Within RPBE, alpha-KNO3 (space group Pnma) is found to have an atomic volume of 19.0 A^3/atom. In experiments on KNO3 (Pnma), the volume is 15.96 Å³/atom (298 K, diffraction).

bixbyite In2O3 (space group Ia-3) was studied in LAK, where its atomic volume equals 13.5 A^3/atom. When In2O3 (Ia-3) is measured, the volume is 12.94 Å³/atom (diffraction).

Within PBE0, Ba(N3)2 (space group P21/m) is found to have an atomic volume of 16.5 A^3/atom.

LuNi2B2C (space group I4/mmm) was studied in AM05, where its atomic volume equals 10.2 A^3/atom.

Ti3O5(OH)2 (space group C2/m) was studied in r²SCAN, where its atomic volume equals 11.6 A^3/atom. As measured, Ti3O5(OH)2 (C2/m) has a volume of 11.31 Å³/atom (300 K, diffraction).

CoP2 (space group P21/c) was studied in PBE+U, where its atomic volume equals 13.1 A^3/atom.

Within r2SCAN+D3, rock-salt EuS is found to have an atomic volume of 24.8 A^3/atom. When it is measured, the volume is 26.58 Å³/atom (diffraction).

Within RPBE, pyrophanite (MnTiO3) is found to have an atomic volume of 11.3 A^3/atom. In the lab, it shows a volume of 10.89 Å³/atom (diffraction).

Within MACE-MPA-0 (a learned potential that was trained on PBE), at its own relaxed structure and not DFT's, LuIr2 (space group Fd-3m) is found to have an atomic volume of 17.7 A^3/atom. In experiments on it, the volume is 17.25 Å³/atom (diffraction).

L12 LaPd3 (space group Pm-3m) was studied in revPBE, where its atomic volume equals 19.4 A^3/atom. As measured, it has a volume of 18.89 Å³/atom (diffraction).

Pb3BiV3O12 (space group Cc) was studied in SCAN, where its atomic volume equals 16.4 A^3/atom.

Within revTPSS, B1 NaH is found to have an atomic volume of 13.8 A^3/atom. In the lab, it shows a volume of 14.53 Å³/atom (diffraction).

Pt5Se4 (space group P21/c) was studied in BEEF-vdW, where its atomic volume equals 19.7 A^3/atom. When it is measured, the volume is 18.35 Å³/atom (diffraction).

α-Cd3P2 was studied in SCAN, where its atomic volume equals 23.6 A^3/atom. Measurements on Cd3P2 (Pn-3m) find a volume of 22.25 Å³/atom (diffraction).

orthorhombic CaSnO3 was studied in AM05, where its atomic volume equals 12.4 A^3/atom. In the lab, CaSnO3 (Pnma) shows a volume of 12.42 Å³/atom (diffraction).

Within AM05, cubic BAs (space group F-43m) is found to have an atomic volume of 13.5 A^3/atom. Experiment gives BAs (F-43m) a volume of 13.63 Å³/atom (diffraction).

Within AM05, Ta5Ge3 (space group I4/mcm) is found to have an atomic volume of 16.2 A^3/atom.

Within optB86b-vdW, perovskite MgNi3C is found to have an atomic volume of 11.0 A^3/atom.

Ce3Ga3Ge2O10S3 (space group P-62c) was studied in rVV10, where its atomic volume equals 16.1 A^3/atom.

Within HSE, Cs2Ag2TiS4 (space group P42/mcm) is found to have an atomic volume of 28.6 A^3/atom. As measured, it has a volume of 27.35 Å³/atom (153 K, diffraction).

alpha-Na2B4O7 (space group P-1) was studied in HSE, where its atomic volume equals 11.5 A^3/atom. As measured, it has a volume of 10.13 Å³/atom (diffraction).

L21 Ni2MnGa was studied in revPBE+D3, where its atomic volume equals 11.7 A^3/atom.

Within B3LYP, K2PdSe10 (space group Pbam) (remark: it relaxed far from the starting structure) is found to have an atomic volume of 35.8 A^3/atom.

skutterudite RhSb3 was studied in PBEsol, at 300 K with vibrations, on the crystal relaxed again in that, where its atomic volume equals 24.9 A^3/atom. In experiments on it, the volume is 24.59 Å³/atom (diffraction).

Within PBE0, cubic Na2WO4 is found to have an atomic volume of 13.7 A^3/atom. In experiments on it, the volume is 13.59 Å³/atom (298 K, diffraction).

Within HSE, KYbSiS4 (space group P21) is found to have an atomic volume of 24.8 A^3/atom. In the lab, KYbSiS4 (P21) shows a volume of 24.10 Å³/atom (298 K, diffraction).

cubic double perovskite Ba2MgWO6 was studied in LAK, where its atomic volume equals 13.6 A^3/atom. Experiment gives Ba2MgWO6 (Fm-3m) a volume of 13.35 Å³/atom (diffraction).

Within revPBE+D3, ZrSeS (space group P3m1) is found to have an atomic volume of 22.2 A^3/atom.

Within B3LYP, δ′-LiAl3 is found to have an atomic volume of 16.6 A^3/atom.

BaAl4Se7 (space group Pc) was studied in r2SCANh, where its atomic volume equals 26.7 A^3/atom. Experiment gives BaAl4Se7 (Pc) a volume of 25.32 Å³/atom (93 K, diffraction).

Within LAK, 2H-SnS2 is found to have an atomic volume of 24.5 A^3/atom.

Na3Si17 (space group Fd-3m) was studied in HSEsol, where its atomic volume equals 19.6 A^3/atom.